| compound | symmetry | expt. | functional | remark | computed electronic band gap [eV] |
|---|---|---|---|---|---|
| Y16Hf15AsO56 | R-3m | - | HSE06 | - | 1.21 |
| ruarsite (RuAsS) | - | optical gap 1.2 eV (arsenopyrite type, 298 K, approximate, diffuse reflectance) | HSE06 | - | 1.55 |
| KMnF4 | P21/c | - | HSE06 | - | 3.99 |
| Cu2CdSnTeS3 | Cm | - | r²SCAN | - | 0.17 |
| CuHgInTe3 | Cm | - | HSE06+D3 | - | 0.69 |
| Co4Ni | I4/m | - | r²SCAN | - | 0.00 |
| ZnNiSi2O6 | C2/c | - | HSE06 | - | 5.24 |
| Bi2Mg2Te5 | P-3m1 | - | vdW-DF-cx | - | 0.49 |
| Ag24SeS7F8 | R3 | - | evGW0 | - | 1.18 |
| tetragonal W5Si3 | - | band gap 0 eV (a metal, no gap) | r2SCAN+rVV10 | - | 0.00 |
| LiLa12Ag3Ge4S28 | P3 | - | r2SCANh | - | 2.90 |
| Be35Sn(CN2)36 | I-42m | - | HSE06 | - | 3.76 |
| ordered Mg0.5Cd0.5SiAs2 | I-4 | - | HSE06 | - | 1.87 |
| BiScTeO6 | P-31c | - | HSE06 | - | 3.50 |
| Hg24Cd7TiSe32 | Cm | - | HSE06 | - | 0.00 |
| Ni4PdPt3 | P4mm | - | r²SCAN | - | 0.00 |
| Ag8Cd4Ge3NbTe12Se4 | Cm | - | HSE06 | - | 0.50 |
| Li2W2O7 | P-1 | band gap 4.03 eV (powder, UV-Vis diffuse reflectance) | HSE06 | - | 5.10 |
| cubic ZrV2O7 | Pa-3 | optical gap 2.05 eV (ceramic, 298 K, UV-vis absorption) | G0W0 with spin-orbit coupling | - | 4.65 |
| CdP4 | P21/c | optical gap 1.0 eV (monoclinic, polycrystal, 300 K, optical absorption edge) | HSE06 | - | 1.03 |
| Nd2S3 | Pnma | Nd2S3 (phase not stated): band gap 2.7 eV | an optimally tuned hybrid | 4f levels left out | 1.69 |
| Cu3AsTe4 | I-42m | - | HSE06 | - | 0.00 |
| LuMgGaS4 | Imma | - | HSE06 | - | 1.95 |
| VSe2I2 | C2/m | - | HSE06 | - | 1.71 |
| chalcopyrite ZnGeAs2 | I-42d | band gap 1.15 eV | HSE06 | - | 1.04 |
| AgAlTeS | Cc | - | HSE06 | - | 2.40 |
| SrAg2SiS4 | I222 | SrAg2SiS4 (tetragonal, I-42m): band gap 2.08 eV | DD-r2SCANH with spin-orbit coupling | - | 2.20 |
| double perovskite Ba2LuSbO6 | - | - | HSE06 | - | 5.50 |
| half-Heusler ScNiSb | - | band gap 0.38 eV (Arrhenius fit of resistivity) | HSE06 | - | 0.39 |
| orthorhombic MnSb2S4 | - | MnSb2S4 (phase not stated): band gap 1.0 eV (600 to 750 K, thermal gap, electrical conductivity) | HSE06 | - | 1.60 |
| BaZn2O3 | Cmc21 | - | HSEsol | - | 3.55 |
| Sn3F8 | P21/c | - | HSE06 | - | 4.50 |